Simulation summary

## Ag2CuIn3Sn2 [Pm]
PBE+D3 results
N(E) within ~0.2 eV of EF: 0.430 states/eV per atom

## monoclinic WO3 [P21/c]
r2SCAN results
smallest separation between any tungsten atom and another atom: 1.773 Å

## rutile O2Pd, pressurized to 8 GPa
PBE results
V/N: 10.8 A^3/atom

## BaO6SrTiZr [P42/m]
PBEsol results
V/N: 13.2 A^3/atom

## Fe2Si2Y [I4/mmm]
PBEsol results
ΔEf: -0.76 eV/atom

## BaBr2 [Fm-3m], at the lattice parameters of BaCl2
PBE results
lowest zone-center optical phonon frequency (negative if imaginary): 124.8 cm⁻¹
average high-frequency dielectric constant: 3.556
orientationally averaged refractive index in the long-wavelength limit: 1.886
extraordinary minus ordinary refractive index: 0.000
measured: unstrained BaBr2 (Pnma): refractive index = 1.793 (at 589 nm)

## Mo3N2W [Imm2]
r²SCAN+rVV10 results
V/N: 12.1 A^3/atom

## moschelite (HgI), pressurized to 2 GPa
vdW-DF-cx results
calculated band-gap energy: 0.92 eV
measured: HgI (I4/mmm): band gap = 2.37 eV (at 300 K, by optical absorption, on a single crystal)

## HfO4Sn [P-4m2]
GW (G0W0 from PBE) results
calculated smallest direct gap: 3.344 eV

## CoFe2Ni4Pt [Pmmm], under +1.5% shear between [100] and [010]
EAM (force field) results
strain energy Es: 0.813 meV/atom
shear component of the stress tensor: 1.528 GPa

## Ag2Gd4SbTb [I4/mcm]
PBE+U results
a-axis lattice constant: 8.191 Å
c-axis length: 13.27 Å

## Mg3S7SeZn5 [P3m1]
PBEsol results
V/N: 20.8 A^3/atom

## AuCuSn2 [Pmma]
PBEsol results
a-axis lattice constant: 5.327 Å
lattice parameter b: 4.216 Å
c-axis length: 7.311 Å
ρ: 10.07 g/cc
mean nearest-neighbour (NN) spacing: 2.674 Å
distance from gold to the closest atom in its first coordination shell: 2.664 Å

## BaO6SnSrZr [P4/nmm]
PBEsol results
conduction-band effective mass: 0.31 mₑ

## Ba3HfO9Ti2 [Amm2]
r2SCAN results
calculated band-gap energy: 3.00 eV

## LiScS2 [P3m1], on the lattice of LiAlS2
PBEsol results
lowest zone-center optical phonon frequency (negative if imaginary): -51.21 cm⁻¹

## GaInN2 [P3m1], (0001) biaxial strain, ε = +0.75%
GFN1-xTB (tight binding) results
lowest zone-center optical phonon frequency (negative if imaginary): 78.82 cm⁻¹

## AsGa4P2Sb [I-4], (110) biaxial strain, ε = +0.8%
PBE results
orientationally averaged effective hole mass (harmonic average): 0.132 mₑ

## ramsdellite MnO2
PBEsol results
magnetic moment per atom: 0.00 μB per atom

## As4CLa4Ti [P-6m2], pressurized to 2 GPa
PBEsol results
V/N: 30.1 A^3/atom

## alpha-F2HK [I4/mcm], +0.75% [100] uniaxial strain
PBE results
calculated smallest direct gap: 6.945 eV

## FeTe2Zn [R3m]
PBEsol results
remark: not the ground state
N(E) within ~0.2 eV of EF: 1.343 states/eV per atom
Fermi-surface average of vF: 1.346 10⁵ m/s
spin polarisation in the vicinity of the Fermi level: -76.61 %
maximum site-projected spin moment: 2.923 μB

## P-AuBr
PBE+D3(BJ) results
orientationally averaged effective hole mass (harmonic average): 0.690 mₑ

## Cr8O16Rb [P-1]
PBE+U results
V/N: 11.9 A^3/atom

## FeNi3 [Fm-3m]
PBE results
remark: doubtful
N(E) within ~0.2 eV of EF: 0.992 states/eV per atom
spin polarisation in the vicinity of the Fermi level: -60.31 %

## MoS9W2 [Cmmm]
TPSS results
N(E) within ~0.4 eV of EF: 0.592 states/eV per atom

## HfWO5 [Pm], +1% biaxial strain in the (100) plane
PBE results
calculated band-gap energy: 0.37 eV

## LaNaO6Ti2 [P4/mmm]
SevenNet-0 (machine-learned potential) results
V/N: 12.0 A^3/atom

## HgBiO2 [P4mm], at 2 GPa
revPBE results
N(E) within ~0.2 eV of EF: 0.978 states/eV per atom
Fermi-surface average of vF: 1.652 10⁵ m/s

## Cs2KMn2O4 [Cmcm]
r2SCAN results
maximum site-projected spin moment: 3.500 μB

## P2Te2Se, sheet
PBEsol results
mean nearest-neighbour (NN) spacing: 2.685 Å
separation of the outermost nuclei along the surface normal: 6.258 Å
a-axis lattice constant: 3.780 Å
mean P-site bond distance (CN = 6): 2.685 Å

## m-O2Zr
PBEsol results
V/N: 11.6 A^3/atom
measured: volume = 11.73 Å³/atom (298 K, diffraction)